Crystal	Symmetry	System	experiment	Theory	Volume [Å³/atom]
ε-TaN	P-62m, no. 189	-	volume 11.34 Å³/atom (diffraction)	r²SCAN	11.4
CaZnCdTeO6	R3	-	-	r²SCAN	12.5
K2NbVS4	P-6m2	-	-	SevenNet-0 (machine-learned potential)	20.2
Ni3Pt2CoGeSi5	Pmm2, no. 25	-	-	MACE-MPA-0 (machine-learned potential)	12.9
GaAlB4	Fddd, no. 70	-	-	SevenNet-l3i5 (machine-learned potential)	9.0
Ni3C	P6322, no. 182	+1.5% (10-10) biaxial strain	-	r²SCAN	9.7
Nb3Ru5Ir4	Pmmm	-	-	HSE	14.4
CdTa8	I4/mmm, no. 139	-	-	GGA-PBEsol	17.9
La2MgSiSe6	R-3, no. 148	-	-	SevenNet-l3i5 (machine-learned potential)	25.7
S	P21/c, no. 14	-	S (Fddd): volume 25.78 Å³/atom (diffraction)	MACE-MPA-0+D3(BJ) (machine-learned potential)	26.2
monoclinic Co2NiSe4	-	-	-	SevenNet-l3i5 (machine-learned potential)	16.5
MoKCs2BrCl5	I4mm, no. 107	-	-	SevenNet-l3i5 (machine-learned potential)	34.0